Computed values

ZrCu4Sn [F-43m] by HSE06 => volume 15.1 Å³/atom
CsTlInNbTe4 [I222] by LAK => computed band gap 1.39 eV
CuO [P42/mmc] by r2SCAN (remark: without LO-TO splitting) => highest zone-center phonon 536 cm-1 [measured: CuO (monoclinic tenorite, C2/c): highest zone-centre phonon 633.5 cm⁻¹ (powder, in situ Raman)]
Mg2Cd3Se5 [I-4m2], +0.5% biaxial strain in the (001) plane by optB86b-vdW => computed smallest direct gap 1.198 eV